| Formula | Symmetry | Case | Method | Remark | Result | expt. |
|---|---|---|---|---|---|---|
| Rb-K-Sr-Pb compound Rb3KSr2Pb2 | Pm | - | r2SCAN | - | D_calc 3.401 g cm⁻³; mean NN distance 3.515 Å; length of lattice vector a 7.417 Å; cell length b 8.010 Å; length of lattice vector c 7.476 Å; lattice angle β of the conventional cell 103.3 ° | - |
| Co-Au-Pd compound CoAu2Pd | P4/mmm | - | TASK | - | calculated bandgap energy 0.0 eV | - |
| CIN | Pmmn | - | HSE06+D3 | - | calculated minimum direct band gap 5.443 eV | - |
| high-pressure clinoenstatite (MgSiO3) | - | - | r2SCAN | - | optical transition energy (median) 13.69 eV | - |
| Nb-Au compound Nb2Au | I4/mcm | - | SevenNet-l3i5 (machine-learned potential) | without LO-TO splitting | highest optical phonon frequency at Γ 227 1/cm | - |
| Mg2C3 | Pnnm | at 6 GPa | HSE06 | - | length of lattice vector a 5.206 Å; cell length b 6.270 Å; length of lattice vector c 3.623 Å; D_calc 2.377 g cm⁻³; mean NN distance 1.650 Å; shortest C–neighbor distance in the first coordination shell 1.314 Å | Mg2C3 (Pnnm): a = 5.279 Å (powder X-ray diffraction, on the paper's own axes); Mg2C3 (Pnnm) at ambient pressure: density 2.204 g/cm³ (X-ray) |
| YbOCl | R-3m | - | B3LYP | 4f levels left out | calculated bandgap energy 6.4 eV | - |
| D022 NbAl3 | I4/mmm | - | PET-OMat-S (machine-learned potential) | - | lowest ω_opt(Γ) (< 0 if imaginary) 172.4 1/cm | - |
| P2Br3I3 | P-6 | at 3 GPa | LDA | - | DOS near EF (about ±0.2 eV) 0.619 states/eV per atom | - |
| Ti2Co3Ni2Al3 | P4mm | at 8 GPa | AM05 | - | DOS near EF (about ±0.2 eV) 0.747 states/eV per atom; maximum atom-resolved spin moment 0.001 μ_B | - |
| SrIrRhO6 | P-31c | - | PBEsol | - | DOS near EF (about ±0.4 eV) 0.651 states/eV per atom; spin polarisation of the electronic states near the Fermi level 10.53 %; maximum atom-resolved spin moment 0.552 μ_B; relative energy vs. P312 ordering 0.019 meV/atom | - |
| TaTiPt10 | Pmmm | - | r2SCAN-L | doubtful: it includes the strain energy of another functional's geometry | E_form -0.6 eV atom⁻¹ | - |
| C14H8Fe2N6O4S4 | P-1 | at 2 GPa | DD-RSH-CAM | - | magnetization M 0.1 μB/atom | - |
| Ru-Ga-Al compound RuGa2Al6 | P-62m | - | HSE06 | - | DOS near EF (about ±0.2 eV) 0.215 states/eV per atom | - |
| La3Fe2N6 | I4/mmm | - | PBEsol+DMFT | - | largest long-lived d-shell local moment in the paramagnetic state 2.677 μ_B; largest instantaneous d-shell magnetic moment 3.007 μ_B | - |
| Si5GeSn4 | R3m | - | r2SCAN | - | DOS near EF (about ±0.2 eV) 0.020 states/eV per atom | - |
| cubic NiO | - | +1.6% biaxial strain in the (001) plane | revTPSS | not the ground state | mean atomic volume 9 Å3/atom | unstrained NiO (Fm-3m): volume 9.11 Å³/atom (diffraction) |
| BaGa2Se4 (barium gallium selenide) | Cccm | - | r2SCAN | - | electron effective mass 0.38 m0 | - |
| Na2FeH4 (sodium iron hydride) | Fmmm | spins parallel | PBEsol+SOC | - | magnetization M 0.1 μB/atom | - |
| Ag3AlS4 (silver aluminum sulfide) | Pc | - | PBEsol+D3 | - | DOS near EF (about ±0.4 eV) 0.583 states/eV per atom | - |
| CaZn7O12 | Im-3 | +3% biaxial strain in the (001) plane, other dimensions held | r2SCAN | - | mean NN distance 1.974 Å; shortest Zn–neighbor distance in the first coordination shell 1.910 Å; largest Zn–ligand distance in the first coordination shell 2.063 Å | - |
| BaMnZnF6 (barium manganese zinc fluoride) | P312 | - | PBEsol+DMFT | - | largest long-lived d-shell local moment in the paramagnetic state 4.921 μ_B; largest instantaneous d-shell magnetic moment 4.929 μ_B | - |
| Li3TaNb2Co3Al3 | P1 | - | r2SCAN | - | energy per atom referenced to the Imm2-ordered phase with 100% unlike pairs 168.0 meV/atom | - |
| Ta-Re compound Ta4Re | I4/m | at 5 GPa | r2SCAN | - | length of lattice vector a 7.306 Å; length of lattice vector c 3.175 Å; D_calc 17.83 g cm⁻³; mean NN distance 2.748 Å; shortest Ta–neighbor distance in the first coordination shell 2.748 Å; largest Ta–ligand distance in the first coordination shell 3.338 Å | - |